Benchmark for SbP2O7 (P21/c)

Volume: calculated: DFT (r2SCAN) 13.31 Å³/atom | expt.: 13.17 Å³/atom (diffraction)